Computed values

Measurements on SnO2 (Pbcn) find a band gap of 3.74 eV (film, optical transmission). With GW (G0W0@PBE), we obtain for alpha-PbO2-type SnO2 [Pbcn] a calculated VBM–CBM gap of 2.70 eV.
In experiments on Mg0.5Zn0.5O (alloy, P63mc), the band gap is 4.5 eV (film). With GW (G0W0@PBE), we obtain for ordered Mg0.5Zn0.5O [P-4m2] (applied [100]–[001] shear of +3.6%) a calculated minimum direct band gap of 3.868 eV.
With HSE06@PBE, we obtain for Zr2HfPb3O9 [P3m1] (-1.5% biaxial strain parallel to (0001)) a calculated minimum direct band gap of 4.086 eV.
With DFT (PBE), we obtain for MoLaMnTlO6 [F-43m] a total magnetic moment per atom of 0.35 μ_B/atom.
With DFT (PBEsol), we obtain for ZrW2N3 [I4/mmm] (on the lattice of ZrTi2N3) an average DOS within approximately ±0.2 eV of the Fermi level of 0.499 states/eV per atom.
Calculations on ordered Hf0.75Ti0.25Se2 [P-4m2] with MACE-MPA-0+D3(BJ) (machine-learned potential) (remark: without LO-TO splitting) yield an ω_max(Γ) of 231 cm-1.
Experimentally, unstrained AlAs (F-43m) has a volume of 22.67 Å³/atom (diffraction). With GFN1-xTB (tight binding), we obtain for rock-salt AlAs (+3% biaxial strain parallel to (001)) a volume of 17.4 Å^3/atom.
Calculations on Ni6FeMn [P4/mmm] with vdW-DF-C09 (remark: doubtful: it includes the strain energy of another functional's geometry) yield a ΔE_f of -0.08 eV per atom.
Measurements on MnTe (Fm-3m) find a volume of 26.73 Å³/atom (diffraction). Calculations on MnTe [P6_3/mmc] with MACE-MPA-0 (machine-learned potential) yield a volume of 23.9 Å^3/atom.
Calculations on a sheet of Mo3Nb2VS12 (+3% biaxial strain in its plane) with DFT (PBE) yield an average distance from each atom to its closest neighbor of 2.427 Å, a geometric thickness (center to center of the outermost atoms) of 3.075 Å, a shortest V nearest-neighbour distance of 2.385 Å and a d_max from V to its first coordination shell of 2.423 Å.
Calculations on W3V2N5 [P-6m2] with DFT (LDA) yield an average DOS within approximately ±0.2 eV of the Fermi level of 0.376 states/eV per atom.
Calculations on SnGeSb2Te5 [Cm] with DFT (LDA) yield a ΔE_f of -0.07 eV per atom.
Measurements on Si (phase not stated) find a Debye temperature of 645 K (low-temperature value). Calculations on lonsdaleite Si with DFT (r2SCAN) yield a Debye temperature derived from elastic moduli of 652.8 K.
Calculations on HfZrTi2O8 [C2/m] with DFT (r2SCAN) yield a calculated minimum direct band gap of 2.573 eV.
Experiment gives Si3N4 (P63/m) a highest zone-centre phonon of 1047 cm⁻¹ (Raman). With non-SCC DFTB (tight binding), we obtain for β-Si3N4 (remark: without LO-TO splitting) an ω_max(Γ) of 1150 cm-1.
With PBEsol+D3(BJ), we obtain for ordered Sr0.75Ca0.25F2 [Pm-3m] a calculated minimum direct band gap of 6.550 eV.